First-principles data

At the DFT-r2SCAN level, a neutral vacant lanthanum site (Va_{La}) in LaAgAl2 (space group Cmcm) shows a change of the net moment by a vacancy of 0.00 μB.
According to DFT-r2SCAN, SrPdSi (space group P63/mmc) has a shear modulus of 21 GPa and a Young's modulus of 57 GPa.
According to r²SCAN+U+rVV10, CuFeO3 (space group R-3) has a formation energy of -1.18 eV/atom.
At the r²SCAN+U level, geikielite (MgTiO3) (space group R-3) shows a density of 3.89 g/cm³ and an energy above competing phases of -18 meV/atom. Measurements on MgTiO3 (R-3) find a density of 3.85 g/cm³ (hexagonal, 298 K).
At the DFT-r2SCAN level, BiAl7V24O72 (space group P-1) shows a formation energy of -2.60 eV/atom.
At the DFT-r2SCAN level, Ba3Te4O11 (space group P-1) shows a formation energy of -1.95 eV/atom.
At the DFT-r2SCAN level, MnRh4 (space group I4/m) shows an elongation of the equilibrium shape of 1, a flatness of the equilibrium shape of 1.01, a mean surface energy of the equilibrium shape of 2.17 J/m², a formation energy of a 5 nm particle of 0.067 eV per atom and a sphericity of the equilibrium shape of 0.92.
According to a hydrogen-like model (on r²SCAN+rVV10's band mass), fluorine in an interstitial position (F_{i}) in stannite Cu2ZnSiTe4 (remark: a hydrogen-like estimate) has a defect's acceptor level, above the valence-band top of 0.04 eV and a defect's deepest level, from the nearer band edge of 0.04 eV.
According to r²SCAN+rVV10, CaY2Te4 (space group P2/m) has a bulk modulus of 37 GPa.
At the DD-r²SCANH with spin-orbit coupling level, TlPaO3 (space group Pm-3m) shows a theoretical band gap of 4.29 eV.
According to DFT-r2SCAN, PuNi3-type GdFe3 has a volume of 16.0 Å³/atom. In experiments on GdFe3 (R-3m), the volume is 15.70 Å³/atom (diffraction).
At the DFT-r2SCAN level, BaZnIn (space group Pnma) shows a density of 6.06 g/cm³, an energy above competing phases of 45 meV/atom, a cohesive energy of 2.39 eV/atom and a states at Fermi level of 0.77 per eV per atom.